1. ordered Ge₂.₅Si₀.₅C (space group R3m, #160), (0001) biaxial strain, ε = -2%: PBEsol volume per atom 16.1 Å³/atom
2. CuAu-ordered In₀.₅Ga₀.₅P (space group P4̄m2, #115): revTPSS calculated band gap E_g 1.01 eV; vs lab value: In0.5Ga0.5P (phase not stated): band gap 1.86 eV (lattice-matched to GaAs; varies with ordering)
3. Sc4In3YN8 (space group Pm): revTPSS volume per atom 12.4 Å³/atom
4. tetragonal BaTiO3 (space group P4mm), at 2 GPa: PBEsol volume per atom 12.6 Å³/atom; vs lab value: BaTiO3 (P4mm) at ambient pressure: volume 12.86 Å³/atom (diffraction)